We ran HSE06@PBE on a nanosheet of ordered InTe0.5Se0.5 (space group R3m) (3 layers) and found that its calculated band gap is 0.99 eV. When the (110) Cs2NiF6 surface (space group Fm-3m) (9.4 Å film) is calculated with PET-OMAD-S (machine-learned potential), the surface energy is 0.15 J/m². When neutral interstitial chlorine in CaFCl (space group P4/nmm) (under +0.75% of biaxial strain in the (001) plane, 24-atom cell) is calculated with DFT (r2SCAN) (remark: doubtful: the moment doesn't fit the electron count, so bands are partly filled on this k-mesh), the calculated widest gap near the Fermi level is 2.740 eV and the calculated gap between filled and empty levels is 0.000 eV. When a nanosheet of ZrSe2 (space group P63/mmc) (2 layers) is calculated with DFT-PBE, the electron affinity is 5.64 eV. In experiments on ZrSe2 (P-3m1), the electron affinity is 5.02 eV ((001) face, photoemission threshold minus known band gap). We ran PBE0@PBE on the (100) AgLiS surface (space group Cmcm) (9.0 Å film) and found that its calculated band gap is 3.67 eV. We ran HSE03 on the (001) α-cristobalite GeO2 surface (5.5 Å film) and found that its electron affinity is 5.84 eV. When Ti2VC3 (space group Immm) is calculated with GFN1-xTB (tight binding), the volume is 9.2 Å³ per atom. We ran MACE-MPA-0 (machine-learned potential) on BaNbSbO6 (space group P312) and found that its formation energy is -2.48 eV per atom. We ran DFT-PBEsol on GeSiCSn (space group R3m) and found that its density of states within about 0.4 eV of the Fermi level is 0.225 states/eV per atom. When a nanosheet of Ge2SiH is calculated with hybrid DFT (HSE06), the ionization energy is 4.96 eV. We ran DFT-PBE on a scandium-on-strontium substitution in SrCeO3 (space group P3m1) (1 in 6) and found that its lattice constant a is 3.845 Å, its lattice constant c is 5.988 Å, its mean distance from the doped site to its 7 nearest neighbours is 2.296 Å and its change in volume per atom is -2.194 %. We ran DFT-PBE on a phosphorus-on-oxygen substitution (site 3 of 4) in TiV3O8 (space group P2/m) (6.25% P) and found that its density of states within about 0.4 eV of the Fermi level is 0.457 states/eV per atom, its spin polarisation near the Fermi level is 91.46 %, its net spin moment of the cell is 11 μB and its largest spin moment on one atom is 1.663 μB. When FeScO3 (space group R32) is calculated with DFT-PBE, the largest spin moment on one atom is 3.944 μB. Measurements on FeScO3 (R3c) find an ordered moment of 3.71 μB (for Fe, roughly, at 5 K). We ran DFT-PBEsol on the (001) Co2Cu3 surface (space group Immm) (18.4 Å film) and found that its mean distance to the nearest neighbour is 2.411 Å, its distance between the film's outermost nuclei is 17.07 Å and its shortest distance between two atoms is 2.337 Å. When Sn substituting for Ga in In2GaAlO6 (space group R3) (1 in 4) is calculated with PET-OMat-S (machine-learned potential), the substitution energy is 1.33 eV. When the (11-20) surface of wurtzite AlAs (space group P63mc) (12.0 Å film) is calculated with DFT-PBE, the ionization energy is 5.32 eV. Experiment gives AlAs (F-43m) an ionisation energy of 6 eV.